Q: What does DD-RSH-CAM give for bismuth-site platinum (7-fold site) in bismuth orthoniobate (P-1) (25% Pt) (remark: doubtful)?
A: The theoretical largest energy gap near the Fermi level is 2.569 eV.
Measurements on undoped BiNbO4 (P-1) find a band gap of 3.36 eV (powder, diffuse reflectance).

Q: What does PBEsol+DMFT give for tantalum-site molybdenum in Cr1 Mn3 Ta2 (R-3m) (1 in 8)?
A: The largest screened d-shell local moment in the paramagnetic phase is 0.922 μ_B and the maximum short-time (τ = 0) d-shell moment is 2.220 μ_B.

Task: estimate the GGA-PBEsol result for As3 B1 Ga4 Sb2 (R3m).
Answer: GH 40.74 GPa, Young's modulus E in the Hill approximation 102.0 GPa, stiffness matrix element C11 124.0 GPa, stiffness matrix element C12 43.05 GPa, stiffness matrix element C13 34.95 GPa and stiffness matrix element C33 143.7 GPa

Task: estimate the r²SCAN result for Fe1 Nb6 Sn1 (Pm-3).
Answer: length of lattice vector a 5.181 Å

Q: What does HSE give for ScRh2Sn (P4/mmm)?
A: The theoretical Eg is 0.0 eV.

Q: What does r2SCAN+D3(BJ) give for a sheet of WMo2SnS8 (Pm) (2 layers) (remark: doubtful)?
A: The WF is 5.9 eV.

Q: What does HSE give for a neutral B vacancy (next to 1 B) in W3RhB3 (Cmcm) (42-atom cell)?
A: The DOS within ~0.4 eV of EF is 0.352 states/eV per atom.

Task: estimate the WC result for TaWNb2Co6Al6 (I4mm).
Answer: DOS within ~0.4 eV of EF 0.870 states/eV per atom, spin polarisation near the Fermi level 0.28 % and maximum local spin moment 0.434 μ_B

Task: estimate the HSE result for a neutral S vacancy (site 2 of 2) in Y8CSe3S4 (R-3m) (32-atom cell, from the pure elements) (remark: doubtful: it includes the strain energy of another functional's geometry).
Answer: defect formation energy 4.6 eV

Task: estimate the MS-PBEl result for Zn substituting for Ni in SrNiO3 (Pm-3m) (1 in 8) (remark: doubtful).
Answer: DOS within ~0.4 eV of EF 0.760 states/eV per atom, spin polarisation near the Fermi level -32.91 %, net magnetic moment of the simulation cell (spin only) 5.752 μ_B and maximum local spin moment 0.506 μ_B

Task: estimate the r²SCAN result for a neutral Ge-on-Si antisite (site 3 of 5) in Sn2Si5C2Ge5 (P1) (28-atom cell).
Answer: DOS within ~0.4 eV of EF 0.102 states/eV per atom

Q: What does r²SCAN give for ZrIr3Ge4 (Pm)?
A: The volume per atom is 17 Å³/atom.

Task: estimate the MACE-MPA-0 (machine-learned potential) result for a neutral Se-on-Pb antisite in Cs2SrPb2Se4 (C2/m) (27-atom cell, from the pure elements).
Answer: defect formation energy 1.3 eV

Q: What does HSE give for antimony-site germanium in indium monoantimonide (P3m1) (1 in 18)?
A: The theoretical largest energy gap near the Fermi level is 0.274 eV and the theoretical energy gap between occupied and unoccupied states is 0.000 eV.
In experiments on undoped InSb (zinc blende, F-43m), the band gap is 0.17 eV (300 K, FTIR transmittance).

Q: What does r²SCAN give for the (0001) Y1 Zr3 surface (P6₃/mmc) (5.2 Å film)?
A: The DOS within ~0.2 eV of EF is 1.667 states/eV per atom.

Task: estimate the r²SCAN result for the (101) Rh4 Sc4 Y5 surface (I4/m) (7.8 Å film).
Answer: theoretical Eg 0.0 eV

Task: estimate the r²SCAN result for calcium-site zirconium (next to 4 Au and 3 Pt) in Au1 Ca2 Pt1 (Amm2) (1 in 12).
Answer: length of lattice vector a 4.516 Å, unit-cell parameter b 3.915 Å, lattice parameter c 10.66 Å, mean distance between the dopant and its 7 nearest neighbours 2.864 Å and atomic volume change ΔΩ/Ω0 -1.427 %

Task: estimate the MGGAC result for Br4 Cl2 Ir1 K2 (C2/m).
Answer: magnetic moment per atom 0.1 μ_B/atom

Task: estimate the HSE result for the (11-20) Ba1 Cd1 O1 Po1 surface (P6₃mc) (6.7 Å film).
Answer: CBM depth below vacuum 2.6 eV

Task: estimate the PET-OMat-S (machine-learned potential) result for neutral antisite antimony on the phosphorus sublattice in In3 P1 Sb2 (P-3m1) (24-atom cell, from the pure elements).
Answer: defect formation energy 0.3 eV

Q: What does DFT-LDA give for Ga2Al5N7 (C2/m) (remark: doubtful: it includes the strain energy of another functional's geometry)?
A: The formation energy from the elements is -1.2 eV atom⁻¹.

Q: What does OFR2 give for a neutral Ti-on-Nb antisite (next to 4 Nb and 10 Ti) in Ti5Nb5Mo2 (C2/m) (36-atom cell, from the pure elements) (remark: doubtful: it includes the strain energy of another functional's geometry)?
A: The defect formation energy is 0.1 eV.

Q: What does GGA-PBEsol give for Ba6PN2 (C2/m) (remark: doubtful: it relaxed to a cell whose proportions differ from the given one's by over 8%; without LO-TO splitting)?
A: The highest Γ-point phonon frequency is 291 cm⁻¹.

Q: What does PET-MAD-S 1.6 (machine-learned potential) give for indium-site germanium in ordered In₀.₅Al₀.₅P (I-42d) (1 in 8)?
A: The ΔE_sub is 1.0 eV.

Q: What does HSE give for the (001) N1 Sc2 Zn1 surface (Cmcm) (8.8 Å film)?
A: The theoretical Eg is 0.0 eV.

Q: What does GGA-PBEsol give for aluminum-site germanium in Al1 Pt1 Ti1 (P6₃/mmc) (1 in 12)?
A: The DOS within ~0.4 eV of EF is 0.722 states/eV per atom.

Q: What does HSE give for Fe1 Mn2 S4 (Cm)?
A: The maximum local spin moment is 4.042 μ_B.

Task: estimate the HSE result for the (100) surface of HfTi2SiO8 (Imm2) (9.6 Å film).
Answer: CBM depth below vacuum 5.6 eV

Task: estimate the r²SCAN result for a neutral chromium-site vacancy in As1 Co5 Cr1 (P4/mmm) (28-atom cell) (remark: doubtful).
Answer: DOS within ~0.4 eV of EF 0.910 states/eV per atom, spin polarisation near the Fermi level -69.39 %, net magnetic moment of the simulation cell (spin only) 15.17 μ_B and maximum local spin moment 2.715 μ_B

Q: What does GGA-PBEsol give for the (11-20) Bi1 C1 Hf2 surface (P6₃/mmc) (8.5 Å film)?
A: The surface energy γ is 1.8 J/m^2.

Q: What does r²SCAN give for lanthanum-site barium in Au1 La2 Ni2 (Cmmm) (8.33% Ba)?
A: The length of lattice vector a is 3.988 Å, the unit-cell parameter b is 13.96 Å, the lattice parameter c is 3.897 Å, the mean distance between the dopant and its 10 nearest neighbours is 3.237 Å and the atomic volume change ΔΩ/Ω0 is 1.187 %.

Task: estimate the HSE06+D3(BJ) result for Cd1 Hg2 S2 Se1 (C2).
Answer: theoretical largest energy gap near the Fermi level 1.736 eV and theoretical energy gap between occupied and unoccupied states 1.736 eV